At the rev-vdW-DF2 level, Ga3SbTe6 in R3m shows a volume of 28.2 Å³ per atom.
According to DFT-r2SCAN, a sheet of TiCl3 has a largest spin moment on one atom of 0.770 μB.
At the PET-OMat-S (machine-learned potential) level, KCu2BN2 in I4/mmm shows a volume of 12.2 Å³ per atom.
At the DFT-PBEsol level, tetragonal PbVO3 ((110) biaxial strain, ε = +1.6%) shows a net magnetic moment of 0.20 μB per atom.
According to revPBE+D3(BJ), CdCu5O6 in Cm (remark: doubtful: it includes the strain energy of another functional's geometry) has a formation energy of -0.28 eV per atom.
According to DFT-PBE, rock-salt TiC in Fm-3m has a density of states within about 0.2 eV of the Fermi level of 0.149 states/eV per atom, a shear modulus (Hill average) of 180.3 GPa, a Young's modulus (Hill average) of 436.8 GPa, an elastic constant C11 of 516.1 GPa, an elastic constant C12 of 120.2 GPa and an elastic constant C44 of 169.4 GPa. When it is measured, the shear modulus is 182 GPa (isotropic average of measured elastic constants), the Young's modulus is 470 GPa (fcc), the C11 is 500 GPa, the C12 is 113 GPa (NaCl structure) and the C44 is 177 GPa (single crystal).
According to DFT-PBE, HfFe5Sn2Ge2 in Cm ((100) biaxial strain, ε = +3%) has a volume of 16.9 Å³ per atom.
According to DFT (LDA), ordered Hg0.5Cd0.5Te in R3m (with the lattice vectors of HgZnTe2) (remark: doubtful: the gap is so narrow that the bands may be crossed or inverted) has a theoretical smallest direct gap of 0.039 eV.
At the DFT-PBE level, CaIn2C2 in P2/m shows a density of states within about 0.2 eV of the Fermi level of 0.289 states/eV per atom.
At the DFT-PBEsol level, BaSnGe3O9 in P-6c2 (+1.2% biaxial strain in the (10-10) plane) shows a volume of 15.5 Å³ per atom. In experiments on unstrained BaSnGe3O9 (P-6c2), the volume is 15.04 Å³/atom (diffraction).
At the PBE+D3(BJ) level, NbW3S8 in P-6m2 ((0001) biaxial strain, ε = -2.4%) shows a theoretical band gap of 0.00 eV.
According to HSEsol, Na3GdBr6 in R3 has a theoretical band gap of 5.41 eV.
According to PET-OMat-S (machine-learned potential), Sb2MnFeO6 in R3 has a volume of 13.5 Å³ per atom.
At the PBEsol+SOC level, alpha-Sn in Fd-3m ((001) biaxial strain, ε = -1.5%) shows a density of states within about 0.2 eV of the Fermi level of 0.078 states/eV per atom.
At the DFT (LDA) level, Sc3InAl2N6 in Cm shows a hole mass (harmonic mean over directions) of 0.632 m_e.
According to WC, TiV4C3 in P63/mmc (at 5 GPa) has a density of states within about 0.4 eV of the Fermi level of 0.732 states/eV per atom.
At the DFT-PBEsol level, CuFeS2O8 in C2/m shows a formation energy of -1.26 eV per atom.
At the DFT-PBEsol level, NiSi in Pmmn (+1.5% uniaxial strain along [010], other dimensions held) shows a theoretical band gap of 0.00 eV. When unstrained NiSi (Pnma) is measured, the band gap is 0 eV (metallic, no gap).
According to PBE+D3(BJ), Hf2ZrVS8 in P-3m1 has a formation energy of -1.46 eV per atom.
At the DFT-r2SCAN level, VSnTe4 in P-3m1 shows a density of states within about 0.4 eV of the Fermi level of 0.689 states/eV per atom, a spin polarisation near the Fermi level of 44.40 % and a largest spin moment on one atom of 1.783 μB.
At the rev-vdW-DF2 level, Ga2PF in R3m shows a hole mass (harmonic mean over directions) of 0.105 m_e.
At the DFT-PBEsol level, In3GaPSb2As in Pmm2 shows a longest distance from Ga to its first shell of neighbours of 2.620 Å.
According to DFT-PBE, Ti2CuAl in Pmmm has a formation energy of -0.23 eV per atom.
According to HSEsol, Sn2CSi5 in Cm has a theoretical band gap of 0.00 eV.